First-principles data

We ran PBE on C15 HfCo2 (space group Fd-3m) and found that its cell parameter a is 6.883 Å. Experiment gives it a = 6.896 Å (C15, 298 K).
When zircon-type thulium phosphate is calculated with vdW-DF2, the cell parameter a is 6.936 Å and the c is 6.106 Å. In the lab, TmPO4 (I41/amd) shows a = 6.829, c = 5.98 Å (diffraction).
We ran r2SCAN+U+rVV10 with independent particles and r2SCAN+U+rVV10's gap, at long wavelengths on orthorhombic CuGeO3 (space group Pmma) (on the r2SCAN+U+rVV10 structure) and found that its optical index n is 1.98 and its n_max − n_min is 0.157.
We ran HSEsol on indium(I) bromide (InBr) (space group Cmcm, no. 63) and found that its theoretical energy gap is 1.23 eV. Experimentally, it has a band gap of 2.13 eV (an indirect exciton gap, at 2 K, by wavelength-modulated absorption, on a single crystal).
We ran PBE+D3 on Gd1 S3 Sc1 (space group Pnma, no. 62) and found that its average volume per atom is 20.8 Å^3/atom. Experimentally, it has a volume of 21.24 Å³/atom (diffraction).
When CeRhAs (space group Pnma) is calculated with rev-vdW-DF2, the compression modulus is 107 GPa. When it is measured, the bulk modulus is 70 GPa (250 K, synchrotron powder XRD in a diamond anvil cell to 2.5 GPa).
When NaBrO3 (space group P213) is calculated with r2SCANh, the average volume per atom is 14.7 Å^3/atom. Measurements on it find a volume of 15.09 Å³/atom (diffraction).
When rock salt potassium bromide is calculated with r2SCAN+rVV10, the average volume per atom is 35.0 Å^3/atom. In the lab, it shows a volume of 35.94 Å³/atom (diffraction).
When zinc-blende CdS (space group F-43m) is calculated with B3LYP, the effective isotropic shear modulus μ is 19.4 GPa, the isotropic Young's modulus is 52.0 GPa, the Poisson coefficient ν in the isotropic approximation is 0.337, the elastic constant C11 is 68.3 GPa, the elastic constant C12 is 45.7 GPa and the elastic constant C13 is 45.7 GPa. Experiment gives CdS (P63mc) a Young's modulus of 45 GPa. Experiment gives CdS (hexagonal, P63mc) a shear modulus of 15 GPa (polycrystal, 293 K) and a Poisson's ratio of 0.38 (polycrystal, 293 K).
When marcasite-type ruthenium diarsenide (on the r2SCAN structure) is calculated with HSE06, the theoretical energy gap is 0.95 eV. In the lab, it shows an optical gap of 0.8 eV (powder, 295 K, approximate, diffuse reflectance).
When nichromite (nickel chromite) is calculated with r2SCAN+U (remark: in the listed cell's axes, as a mean over any domains of the calculated Imma structure), the elastic constant C11 is 261 GPa, the elastic constant C12 is 163 GPa, the elastic constant C13 is 163 GPa, the elastic constant C33 is 261 GPa, the elastic constant C44 is 80.0 GPa and the elastic constant C66 is 80.0 GPa. In experiments on it, the C11 is 252 GPa (spinel), the C12 is 140 GPa (spinel) and the C44 is 83.5 GPa (spinel).
When AgPd(IO3)3 (space group P-1) is calculated with r2SCAN+D4, the theoretical E_g (direct) is 1.92 eV.
When Cd3As2 (space group I41/acd) is calculated with BLYP, the cell parameter a is 13.261 Å and the c is 26.573 Å. In experiments on Cd3As2 (I41/acd), a = 12.653, c = 25.458 Å (centered tetragonal, single crystal, X-ray diffraction).
We ran PBE0 on vanadium aluminum carbide MAX phase and found that its compression modulus is 200 GPa. In experiments on it, the bulk modulus is 201 GPa (MAX phase).
We ran rev-vdW-DF2 on tetrapotassium hexaniobate (K4Nb6O17) (space group Pna2_1, no. 33) and found that its theoretical energy gap is 2.86 eV. In the lab, it shows a band gap of 3.3 eV.
We ran r2SCAN0 on Cu3Mg(OH)6Cl2 (space group P-3m1) and found that its spin moment per Cu atom is 0.80 Bohr magnetons.